First-principles data

MnCo (P4/mmm, No. 123); PBEsol+DMFT; theoretical band gap: 0.00 eV
Ti2CuAl8 (P4/mmm); WC; theoretical band gap: 0.00 eV
SrSiN₂ (I-42d, No. 122); DD-PBE0; theoretical band gap: 5.08 eV; vs experiment: SrSiN2 (P21/c): optical gap = 4.2 eV (roughly, at an unstated temperature)
B2 NiAl (Pm-3m), +2.25% shear strain between [001] and [110]; HSE06; theoretical band gap: 0.00 eV; vs experiment: unstrained NiAl (CsCl structure, Pm-3m): band gap = 0 eV (metallic, no gap)
ordered In₀.₂₅Ga₀.₂₅Al₀.₅N (R-3m, No. 166), (0001) in-plane biaxial strain of +2%; RS-DDH; theoretical band gap: 3.07 eV
Ca2Ga2O5 (Fmmm); HSE06; theoretical band gap: 4.14 eV
RbH (R3m), on the lattice of CsH; LDA; theoretical band gap: 2.58 eV; vs experiment: unstrained RbH (Fm-3m): optical gap = 4.91 eV (at an unstated temperature, by optical transmission)
β-MoSi₂, shear strain of +5.4% between the [1-100] and [0001] directions; HSE06; theoretical band gap: 0.44 eV
anatase TiO2 (I41/amd), +2% biaxial strain in the (100) plane; r2SCAN0; theoretical band gap: 4.75 eV; vs experiment: unstrained TiO2 (anatase, I41/amd): band gap = 3.2 eV
In2Bi2Se5 (P-3m1), -1.5% biaxial strain in the (0001) plane; LDA (VWN); theoretical band gap: 0.00 eV
LaPd₃Si (P4mm, No. 99); PBEsol; theoretical band gap: 0.00 eV
ordered Cs₀.₅Na₀.₅MgAs₀.₇₅P₀.₂₅ (I4mm, No. 107), pressurized to 4 GPa; HSE12s; theoretical band gap: 1.63 eV
In₂SeMoO₈ (Cmmm, No. 65); HSE06; theoretical band gap: 0.00 eV
ordered In₀.₂₅Al₀.₇₅N (P3m1, No. 156); GW (G₀W₀@r2SCAN); theoretical band gap: 2.85 eV
Ir₃Pb₂Al (P4/mmm, No. 123), in the Ir₃Ga₂Al lattice; HSE06; theoretical band gap: 0.00 eV
NiO (R-3m, No. 166), -1.5% uniaxial strain parallel to [11-20]; HSE06 (remark: doubtful: the k-points may have missed a band edge, or a crossing of bands); theoretical band gap: 4.58 eV; vs experiment: unstrained NiO (R-3m): band gap = 4.0 eV (powder, O K-edge x-ray emission and absorption)